Compound & Space group & Case & Theory & Remark & Result & experimental value \\
\hline
RuMoWTiO$_8$ & #6 & - & PET-OMat-S (machine-learned potential) & doubtful: it relaxed to a cell whose proportions differ from the given one's by over 8% & lowest Γ-point phonon frequency excluding acoustic modes (imaginary reported as negative) -68.66 1/cm & - \\
CdHgSe$_2$ & #115 & - & r2SCAN & doubtful: the gap is so narrow that the bands may be crossed or inverted & calculated lowest direct band-gap energy E$_{dir}$ 0.132 eV & - \\
Mg$_4$CuO$_5$ & #139 & +2% biaxial strain in (001), no Poisson relaxation & PBEsol & - & calculated bandgap 0.00 eV & - \\
Pd8In3Sn & P-6m2 & at 8 GPa & r2SCAN & - & volume 16.0 Å3/atom & - \\
ZrSiO$_4$ (zirconium(IV) silicate) & #216 & biaxially strained by -1% in the (110) plane & GW (G₀W₀@PBEsol) & - & calculated bandgap 7.16 eV & unstrained ZrSiO4 (I41/amd): band gap 7.1 eV (estimate from synchrotron-excited luminescence spectra) \\
TaIrO$_4$ & #14 & - & RPBE & doubtful: the gap is so narrow that the bands may be inverted & hole effective mass (harmonic mean over directions) 0.982 m0 & - \\
TaSiC2 & P3m1 & - & LDA & doubtful: it includes the strain energy of another functional's geometry & enthalpy of formation 0.02 eV/atom & - \\
La$_2$FeAlO$_6$ & #148 & uniaxially strained by -4.5% along [0001], zero transverse strain & SevenNet-0 (machine-learned potential) & - & strain energy E$_s$ 21.57 meV per atom; applied uniaxial stress (σ > 0 for tension) -13.32 GPa & - \\
GaSc$_2$AlB$_2$N$_6$ & #8 & -1% uniaxial strain parallel to [100] & PET-MAD-S 1.6 (machine-learned potential) & - & volume 10.2 Å3/atom & - \\
Al$_2$PAs & #156 & - & GW (G₀W₀@LDA) & - & calculated lowest direct band-gap energy E$_{dir}$ 2.453 eV & - \\
Sn$_2$GeSiO$_8$ & #65 & -1% uniaxial strain parallel to [010] & PBEsol & - & electron effective mass 0.23 m0 & - \\
antifluorite dilithium sulfide & - & - & PET-OMat-S (machine-learned potential) & - & volume 15.4 Å3/atom & volume 15.62 Å³/atom (diffraction) \\
rock-salt zinc monoxide & #225 & - & PBEsol & - & calculated lowest direct band-gap energy E$_{dir}$ 2.321 eV & ZnO (P63mc): band gap 3.2 eV (bulk) \\
paraelectric lithium metaniobate & #167 & P = 4 GPa & GLLB-SC & - & calculated bandgap 5.05 eV & LiNbO3 (R3c) at ambient pressure: band gap 4.0 eV (approximate value) \\
GaAlO$_3$ & #148 & - & PBEsol & - & enthalpy of formation -2.51 eV/atom & - \\
NiH$_2$O$_2$ & - & freestanding sheet & PBEsol & - & ionization potential (IP) 2.16 eV & - \\
Y$_2$GaVO$_7$ & #8 & - & PBE & - & enthalpy of formation -2.87 eV/atom & - \\
Ni3Cu2Al5 & P4/mmm & - & PBE & doubtful: the k-mesh, or the interpolation on it, may be too coarse & electronic DOS in a window of about ±0.2 eV centered on the Fermi energy 0.274 states/eV per atom & - \\
GeSi$_3$O$_8$ & #71 & - & PBEsol & - & distance from Si to its farthest first-shell neighbor 1.868 Å & - \\
Ba$_2$Sc$_4$ZrNbO$_{12}$ & #6 & - & MACE-MPA-0 (machine-learned potential) & - & G$_{VRH}$ 59.03 GPa; Hill-averaged Young's modulus 155.9 GPa; VRH Poisson's ratio 0.321; longitudinal sound speed in the polycrystalline material 6.486 km/s; shear sound speed (polycrystalline) 3.333 km/s; Debye temperature from elastic constants 472.9 K & - \\
Ge$_4$SSe$_3$ & #123 & - & PET-OMat-S (machine-learned potential) & - & volume 22.1 Å3/atom & - \\
Rb$_4$Au$_7$Sn$_2$ & #166 & - & PW91 & - & electronic DOS in a window of about ±0.4 eV centered on the Fermi energy 0.264 states/eV per atom & - \\
NdOBr (neodymium oxide bromide) & #67 & +1.5% uniaxial strain parallel to [100] & r2SCAN & - & net magnetic moment μ 0.00 Bohr magnetons per atom & - \\
rock-salt indium mononitride & - & biaxially strained by +1.5% in the (001) plane & PBE & - & strain energy E$_s$ 4.270 meV per atom; mean biaxial stress (tension positive) 3.530 GPa & - \\
MgSnS$_2$ & #129 & P = 6 GPa & r2SCAN+rVV10 & - & change in cell volume -19.13 % & - \\
PdPtGeSi & Pm & -4.5% biaxial strain in the (100) plane & PBE & - & DOS at the Fermi level 0.266 states/eV per atom; strain energy E$_s$ 43.91 meV per atom; mean biaxial stress (tension positive) -9.856 GPa & - \\
W2C & Pbcn & - & PBEsol & - & distance from C to its farthest first-shell neighbor 2.114 Å & - \\
SnSiO$_4$ & #5 & P = 1.5 GPa & PBE & doubtful & hole effective mass (harmonic mean over directions) 6.022 m0 & - \\
In$_3$AlP$_2$As$_2$ & #6 & - & PBE+D3 & doubtful: it includes the strain energy of another functional's geometry & enthalpy of formation -0.30 eV/atom & - \\
Si$_5$GeN$_8$ & #6 & biaxially strained by -0.8% in the (100) plane & PBEsol & - & distance from Ge to its farthest first-shell neighbor 1.832 Å; (100) out-of-plane strain 0.606 % & - \\
LaTaO$_4$ (lanthanum orthotantalate) & #13 & -1% uniaxial strain parallel to [001] & r2SCAN & - & hole effective mass (harmonic mean over directions) 1.844 m0; strain energy E$_s$ 0.811 meV per atom; applied uniaxial stress (σ > 0 for tension) -1.857 GPa & - \\
Cu$_2$ScGaO$_4$ & #164 & - & PBE+U & - & B$_0$ 135 GPa & - \\